We ran WC on hexagonal NbB2 (uniaxial [0001] strain of -1%) and found that its DOS near EF (about ±0.2 eV) is 0.328 states/eV per atom, its ⟨vF⟩ is 8.309 10⁵ m/s, its energy relative to the unstrained structure is 1.166 meV per atom and its uniaxial stress (tension positive) is -3.609 GPa.
We ran LDA on GaBP2 [P-4m2] (remark: doubtful: the gap is so narrow that the bands may be crossed or inverted) and found that its calculated minimum direct energy gap is 0.561 eV.
When NiAs-type NiSb is calculated with TPSS, the atomic volume is 17.1 Å^3/atom. As measured, NiSb (P63/mmc) has a volume of 17.28 Å³/atom (diffraction).
When GaBAs2 [R3m] (uniaxial [0001] strain of -1.5%) is calculated with PET-OMat-S (machine-learned potential), the atomic volume is 18.5 Å^3/atom.